Computed values

When InK₂H₅ (space group P4/mmm) is calculated with r2SCAN+D3(BJ), the static dielectric constant is 10.

When Cu₆AsN (space group Fm3̄m) is calculated with SOGGA11 (remark: doubtful), the static dielectric constant is 12.

We ran r²SCAN on ScTlFr₂Cl₆ (space group Fm3̄m) and found that its static dielectric constant is 12.

When GeGa2O4 (space group Ama2) (+2% biaxial strain in the (010) plane) is calculated with GGA-PBEsol, the static dielectric constant is 11.

We ran r²SCAN on MgCd₅S₄Se₂ (space group Pmm2) and found that its static dielectric constant is 9.

We ran r²SCAN on Tl₂Na₂Se₅S (space group Cm) (remark: doubtful: it relaxed to a cell whose proportions differ from the given one's by over 8%) and found that its static dielectric constant is 18.

We ran GGA-PBEsol on InGa2P3 (space group Cc) (remark: doubtful) and found that its static dielectric constant is 13.

We ran r²SCAN on AcCsO₂ (space group P6₃/mmc) and found that its static dielectric constant is 18.

We ran r²SCAN on In₂Te₅ (space group I4/m) (-3% biaxial strain in the (001) plane) and found that its static dielectric constant is 22.

When wolframite-type NbScO₄ (space group P2/c) is calculated with r²SCAN, the static dielectric constant is 25.

We ran GGA-PBEsol on InBiO₃ (space group R3̄) and found that its static dielectric constant is 27. As measured, InBiO3 (Pnma) has a static permittivity of 45 (film, impedance analyser).

We ran r²SCAN on Rb4SeSO6 (space group P3m1) and found that its static dielectric constant is 7.

When Sr₂SiGeO₆ (space group P2₁) is calculated with GGA-PBEsol, the static dielectric constant is 11.

When ReK₂RbO₄ (space group I4̄) is calculated with r²SCAN, the static dielectric constant is 7.

We ran r²SCAN on In₂SrO₄ (space group P2₁/m) and found that its static dielectric constant is 12. As measured, In2SrO4 (Pnma) has a static permittivity of 11.2 (polycrystal, infrared reflectivity).

We ran r²SCAN on As₄SiS₈ (space group F4̄3m) (at 1 GPa) and found that its static dielectric constant is 26.